PbSi₃CGe₃ (space group R3m, No. 160), at a pressure of 3 GPa; DFT (PBEsol); volume 19 Å³/atom
Mo2SeS3, sheet, -0.8% biaxial strain in its plane; GFN1-xTB (tight binding); calculated lowest direct band-gap energy E_dir 1.494 eV
Th3P4-type hafnium(IV) nitride; DFT (PBE); calculated E_gap 1.2 eV [observed: band gap = 1.8 eV (cubic (c-Hf3N4))]
MgH2SO5 (space group C2/c); DFT (r2SCAN) (remark: without LO-TO splitting); highest phonon wavenumber at q = 0 (without LO–TO splitting) 3329 cm^-1 [observed: highest zone-centre phonon = 3367 cm⁻¹ (powder, 295 K, FTIR transmission in KBr)]
CrMoN₂ (space group P6₃/mmc, No. 194); AM05 (remark: doubtful); volume 9 Å³/atom
TaNbCN (space group Pm, No. 6), under uniaxial strain of -1.5% in the [100] direction; DFT (PBEsol); volume 13 Å³/atom
GePb3C6 (space group Cm); PET-MAD-S 1.6 (machine-learned potential) (remark: without LO-TO splitting); highest phonon wavenumber at q = 0 (without LO–TO splitting) 1272 cm^-1
HfTi₃O₈ (space group Immm, No. 71), +0.75% (001) biaxial strain; DFT (PBEsol); calculated E_gap 1.9 eV
HfTiS₄ (space group P3̄m1, No. 164), under uniaxial strain of -1.2% in the [0001] direction; optB88-vdW (remark: doubtful: the gap is so narrow that the bands may be inverted); electron effective mass 0.78 mₑ
cobalt monosilicide (space group Fm3̄m, No. 225); GFN1-xTB (tight binding); total energy with respect to the P213 structure 138.3 meV/atom
CuFePt₃Ni₃ (space group P4̄m2, No. 115); PET-OMat-S (machine-learned potential); c44 97.26 GPa; νH 0.322; longitudinal acoustic velocity (polycrystalline average) 4.528 km/s; isotropic aggregate VS 2.323 km/s; Debye temperature from elastic constants 329.8 K
Sc2InGaN4 (space group Pmmm); PBE0 (remark: doubtful: the step to a band edge, which was taken from another method's bands, may not hold here); calculated lowest direct band-gap energy E_dir 2.248 eV